Calculated properties

Q: What does PET-MAD-S 1.6 (machine-learned potential) give for In5Ga2P3Bi4 [R3m]?
A: The heat of formation is -0.06 eV/atom.

Task: estimate the SevenNet-l3i5 (machine-learned potential) result for PtGdInGe2 [I-4m2, #119].
Answer: elastic tensor component C44 4.83 GPa, Poisson's ratio from the Hill-averaged bulk and shear moduli 0.463, longitudinal wave velocity of the polycrystalline aggregate 3.142 km/s, shear sound speed (polycrystalline) 0.825 km/s and Debye temperature from elastic constants 102.3 K

Q: What does r2SCAN+rVV10 give for antifluorite magnesium silicide (uniaxial [001] strain of +2.4%)?
A: The calculated smallest valence-to-conduction band gap at the same k-point is 2.298 eV.
In experiments on unstrained Mg2Si (Fm-3m), the smallest direct gap is 2.17 eV (roughly, at 77 K, by reflectivity).

Q: What does DFT (r2SCAN) give for Rh3As2 [P-3m1]?
A: The mean density of states in a window of roughly ±0.2 eV centred on E_F is 1.029 states/eV per atom.

Task: estimate the PET-OMAD-S+D3(BJ) (machine-learned potential) result for ZnLiNaSeS [Cm, #8].
Answer: heat of formation -1.08 eV/atom

Task: estimate the DFT-PBEsol result for GaPTe2Se2 [P1, #1].
Answer: m_h* (harmonic average over directions) 0.254 m₀, G_Hill 12.51 GPa, Hill-averaged Young's modulus 31.36 GPa, Poisson's ratio from the Hill-averaged bulk and shear moduli 0.254 and longitudinal wave velocity of the polycrystalline aggregate 2.740 km/s

Q: What does PET-OMat-S (machine-learned potential) give for Sn4S6TeSe [Pm] (remark: doubtful: it includes the strain energy of another functional's geometry)?
A: The heat of formation is -0.31 eV/atom.

Q: What does DFT (r2SCAN) give for ordered IrIn0.5Ga0.5 [P4/mmm, #123]?
A: The unit-cell parameter a is 2.995 Å, the cell parameter along the c axis is 6.820 Å, the theoretical density is 15.44 g/cc and the mean nearest-neighbour (NN) spacing is 2.664 Å.

Q: What does CAM-B3LYP give for Pb2SrO2Cl2 [C2/m, #12]?
A: The calculated bandgap energy is 6.18 eV.

Task: estimate the DFT-PBEsol result for Bi3Ca4K4As [I4mm, #107].
Answer: atomic volume 38.0 A^3/atom

Q: What does BEEF-vdW give for SnMg4Se2Te3 [R3m, #160] (biaxially strained by +2% in the (0001) plane) (remark: without LO-TO splitting)?
A: The highest optical phonon frequency at Γ is 268 cm⁻¹.

Q: What does PET-OMat-S (machine-learned potential) give for Ga3Co2Mn [P4/mmm, #123] (biaxially strained by -3.6% in the (110) plane) (remark: without LO-TO splitting)?
A: The highest optical phonon frequency at Γ is 277 cm⁻¹.

Q: What does vdW-DF2 give for TaP [I41md] (+1.6% biaxial strain in the (001) plane)?
A: The lowest zone-center optical phonon frequency (negative if imaginary) is 121.4 cm⁻¹.

Q: What does DFT-PBEsol give for Sc4GeO8 [C2/m]?
A: The static ε_r is 15.6.

Q: What does r2SCAN+rVV10 give for lanthanum oxide [R-3c, #167]?
A: The heat of formation is -3.68 eV/atom.
Measurements on La2O3 (A-type, P-3m1) find a formation enthalpy of -1794 kJ/mol.

Task: estimate the hybrid DFT (HSE06) result for Sn2GeSi6C [Cm].
Answer: ΔE_mix vs. Cm Ge3Si6C and Cm Sn3Si6C 53.15 meV per atom